First-principles data

- Ge₂S₂SnTe [P3̄m1]: DFT-r2SCAN volume 23 Å³/atom
- Ti7Te [Fm-3m], at 12 GPa: DFT (LDA) calculated band gap 0.0 eV
- TiSnO4 [I-4m2]: DFT-PBEsol bulk modulus 179 GPa
- Se₃SnTe₅Ti₃ [P3m1]: r²SCAN+rVV10 formation energy -0.7 eV/atom
- AlW₃ [P4/mmm], cell parameters taken from Nb₃Al: DFT-r2SCAN mean distance to the nearest neighbour 2.835 Å, mean distance from the W site to its 14 nearest neighbours 3.022 Å
- BaCrO₄ [Pnma]: LAK (remark: doubtful: it includes the strain energy of another functional's geometry) formation energy -2.6 eV/atom [observed: formation enthalpy -1446 kJ/mol, or -2.498 eV per atom]
- Cd₄SSe₂Te [P4̄m2]: MACE-MPA-0+D3(BJ) (machine-learned potential) formation energy -0.5 eV/atom
- Hg₃S₃TeZn [Pm]: TASK onset of strong absorption (10 per μm) 2.401 eV, reflectance at 589 nm 22.92 %, refractive index at 589 nm 2.781, extinction coefficient at 589 nm 0.369, refractive index at 193 nm 2.058, extinction coefficient at 193 nm 0.647